Calculated properties

1. NC–Si–NH–Si(O)–F surface dimer under −2% strain: r²SCAN ΔSCF with a full core hole N 1s shift -1.03 eV, Si 2p shift of the left atom 1.29 eV
2. H/Si₂Ge₁Si₂/CH3 slab with −3% strain and hole doping of 16.5×10¹² cm⁻²: VASP (PBE, rigid bands) Stark shift of the gap -27 meV
3. Li₂TiF₆ (P-31m, No. 162): r2SCAN volume 10 Å³ per atom [experiment: Li2TiF6 (P42/mnm): volume 10.64 Å³/atom (diffraction)]
4. Pb₃ZnW₃O₁₂(OH)₂ (R-3m, No. 166): r2SCAN formation energy -1.8 eV per atom
5. ErLuCl₆ (R-3, No. 148), (01-12) facet: r²SCAN+rVV10 adsorption energy of whole H2O in the try's functional -1.52 eV
6. H/Si₄/CH3 slab with electron doping of 12×10¹² cm⁻²: VASP (PBE, rigid bands) Stark shift of the gap -46 meV, gate voltage 1.79 V, capacitance-equivalent thickness 1.78 nm
7. LiAu₃ (Pm-3m, No. 221): PBE formation energy -0.4 eV per atom
8. YNi₂Si₂ (I4/mmm, No. 139), (101) facet, non-spin-polarized: r2SCAN surface energy 2.0 J/m²
9. ZnO grown in a hydrogen ambient (10^0 bar, 1200 °C, anion share 0.85) with Li at a doping level of 10^16.5 cm⁻³ and given a post-growth anneal at 950 °C: HSE (33% exact exchange) defect energies in mass-action equations (remark: hydrogen from H2 or its compound with the anion, whichever gives it the lower chemical potential) Fermi level at 300 K 0.495 eV, log10 of the compensating charge per cm³ 15.77, log10 of the solubility per cm³ 20.54, supersaturation -1.03 eV
10. CaO₂ (C2/c, No. 15): r2SCAN formation energy -2.2 eV per atom [experiment: CaO2 (CaC2 type, I4/mmm): formation enthalpy -157.5 kcal/mol, or -2.277 eV/atom (298 K)]
11. Ba2PbMnO6 (Fm-3m): r²SCAN+U computed band gap 0.2 eV
12. Ba₄Bi₂Co₄O₁₃ (P1, No. 1): r²SCAN+U volume 15 Å³ per atom
13. Nb₂MoO₆(SeO₃)(SeO₄) (C2, No. 5), (001) facet: r²SCAN+rVV10 semilocal ionisation energy 8.98 eV, semilocal electron affinity 5.96 eV
14. Zr₃Ru₂CuSn₃ (P-62m, No. 189): r2SCAN density 8.83 g/cm³, energy above competing phases 84 meV/atom, cohesive energy 5.28 eV/atom, states at Fermi level 0.50 per eV per atom
15. Si: the Si(001) surface with 2 Br and 2 Si added, structure 9d54e0: our DFT code (PBEsol) energy from the start 0.59 eV
16. CO2 (I-42d): DD-r²SCANH computed band gap 12.0 eV